Benchmark for Sr2Zn2As3 (C2/m)

Volume. In the lab it is 23.86 Å³/atom (173 K, diffraction). Calculations give 23.15 Å³/atom with N12, 23.63 Å³/atom with r²SCAN+rVV10, 24 Å³/atom with DFT-r2SCAN, 24.48 Å³/atom with DFT-PBE, 23.28 Å³/atom with PET-OMAD-S (machine-learned potential), 23.32 Å³/atom with DFT-PBEsol, 24.19 Å³/atom with DFT-HSE06 and 24.59 Å³/atom with SevenNet-l3i5 (machine-learned potential).